Task: estimate the PBE result for VKI3 [P63/mmc, No. 194].
Answer: maximum local moment m_max 2.50 Bohr magnetons, magnetization 0.00 T and energy of the lowest non-ferromagnetic order relative to the ferromagnetic state -110 meV per magnetic atom

Measurements on BaCuSF (P4/nmm) find a band gap of 3.2 eV (optical measurement).
Task: estimate the DD-r2SCANH with spin-orbit coupling result for BaCuSF [Cmcm].
Answer: calculated band-gap energy 2.91 eV